crystal & symmetry & system & functional & remark & result & expt. \\
\hline
orthorhombic Pb$_3$SSe$_2$ & Immm & (0 0 1) facet, 19.6 Å film & r2SCAN meta-GGA & - & VBM depth below vacuum 4.66 eV & - \\
zinc-blende GaSb & - & (1 1 0) facet, 8.6 Å film & PET-MAD-S 1.6 (machine-learned potential) & - & surface energy per unit area 0.56 J/m^2 & - \\
tetragonal CdCr$_2$Se$_4$ & I4$_1$/amd & gallium substitutional on cadmium ($\mathrm{Ga_{Cd}}$), 1 in 4 & r2SCAN meta-GGA & - & a-axis lattice constant 7.624 Å; lattice parameter c 10.79 Å; ⟨d⟩ from the doped site to its 4 NNs 2.486 Å; lattice volume change on a per-atom basis -0.770 % & - \\
monoclinic Ti$_2$N$_2$O & Cc & (0 1 0) facet, 10.2 Å film & r2SCAN meta-GGA & - & surface energy per unit area 1.44 J/m^2 & - \\
tetragonal Mg$_3$SiO$_5$ & P4/nmm & - & SevenNet-l3i5 (machine-learned potential) & - & E$_{form}$ -2.73 eV atom⁻¹ & - \\
ZrN & P63/mmc & (10-10) surface, 5.5 Å film & DFT (PBE) & - & work function 3.91 eV & ZrN (Fm-3m): work function = 3.9 eV \\
Nb3Co8 & C2/m & (100) surface, 4.0 Å film & SevenNet-0 (machine-learned potential) & - & surface energy per unit area 2.36 J/m^2 & - \\
eta-AuSn$_4$ & Ccce & (1 1 0) facet, 8.7 Å film & SevenNet-l3i5 (machine-learned potential) & - & surface energy per unit area 0.23 J/m^2 & - \\
cubic Fe & Fm$\bar{3}$m & (0 0 1) facet, 3.4 Å film & DFT (PBEsol) & doubtful & surface energy per unit area 3.70 J/m^2 & Fe (phase not stated): mean surface energy = 1.95 J/m² (solid-vapor surface) \\
rhombohedral MoSiC$_2$ & R3m & (11$\bar{2}$0) facet, 9.3 Å film & DFT (PBE) & - & mean nearest-neighbour distance 1.906 Å; distance between the top and bottom atomic planes of the slab 8.061 Å; shortest interatomic distance d$_{min}$ 1.815 Å & - \\
trigonal La$_2$NbCrGe$_6$ & P$\bar{3}$m1 & - & r2SCAN meta-GGA & - & DOS within ~0.4 eV of E$_F$ 0.406 states/eV per atom & - \\
hexagonal Ca$_4$As$_2$Se & P$\bar{6}$m2 & - & DFT-LDA & - & electron effective mass m* 0.18 mₑ & - \\
cubic ordered Sn$_{0.375}$Si$_{0.125}$Ge$_{0.5}$ & P$\bar{4}$3m & antimony substitutional on tin ($\mathrm{Sb_{Sn}}$), 1 in 12 & r2SCAN+rVV10 & doubtful & DOS within ~0.4 eV of E$_F$ 0.143 states/eV per atom & - \\
trigonal ordered GaTe$_{0.125}$Se$_{0.875}$ & P3m1 & neutral vacant selenium site ($\mathrm{Va_{Se}}$) (site 5 of 7), 48-atom cell & PBE+D3(BJ) & - & calculated E$_{gap}$ (HOMO-LUMO) 0.152 eV & - \\
B1 YAs & - & (0 0 1) facet, 5.7 Å film & r2SCAN meta-GGA & - & conduction band minimum below the vacuum level 3.88 eV & - \\
Sn2SeSTe2 & - & sheet & DFT (PBEsol) & - & DOS within ~0.4 eV of E$_F$ 0.279 states/eV per atom & - \\
monoclinic ZrTiSe$_2$Te$_2$ & Pm & 2D sheet, 3 layers & PBE+D3(BJ) & - & mean nearest-neighbour distance 2.651 Å; geometric thickness (center to center of the outermost atoms) 16.00 Å; average interlayer spacing 6.287 Å & - \\
cubic CoGe & - & - & DFT (PBEsol) & - & a-axis lattice constant 4.566 Å & a = 4.631 Å (cubic B20 (FeSi type), powder, earlier published value) \\
monoclinic MgCd$_2$Te$_3$ & Cm & - & DFT (PBEsol) & doubtful: it relaxed to a cell whose proportions differ from the given one's by over 8% & average volume per atom 33.9 Å³ per atom & - \\
AlBN2 & - & (11-20) film, about 8 Å thick ({110} on the underlying cubic axes), with Sc for the outermost Al & DFT (PBE) & - & conduction band minimum below the vacuum level 1.35 eV & - \\
rhombohedral AgAl & R$\bar{3}$m & - & EAM (force field) & doubtful: it relaxed to a cell whose proportions differ from the given one's by over 8% & average volume per atom 16.6 Å³ per atom & - \\
orthorhombic CsSrCl$_3$ & Cmcm & - & DFT (PBEsol) & - & polycrystalline shear wave velocity 1.559 km/s; θ$_D$ from the mean sound velocity 161.6 K & - \\
tetragonal ordered Mg$_{0.8}$Zn$_{0.2}$O & I4/m & neutral vacant oxygen site ($\mathrm{Va_{O}}$) (next to 4 Mg and 2 Zn), 40-atom cell & PW91 & - & calculated maximum gap around the Fermi energy 2.316 eV; calculated E$_{gap}$ (HOMO-LUMO) 2.316 eV & - \\
orthorhombic PdNiSi$_2$ & Pmn2$_1$ & (1 0 0) facet, 10.2 Å film & MACE-MPA-0 (machine-learned potential) & - & surface energy per unit area 1.54 J/m^2 & - \\